- cesium silver indium chloride (space group I4/mmm, #139), Te_Cl center, site fraction 1/18: r²SCAN unit cell dimension a 7.505 Å, length of lattice vector c 10.61 Å, average distance from the dopant site to its 2 nearest neighbors 2.798 Å, ΔV/V (per-atom volumes) 2.764 %
- baddeleyite (zirconium dioxide), (110) face, film 3.6 angstroms in thickness: PBEsol calculated direct band gap 3.785 eV [lab value: bulk ZrO2 (monoclinic, P21/c): smallest direct gap 5.3 eV (electron energy loss spectroscopy)]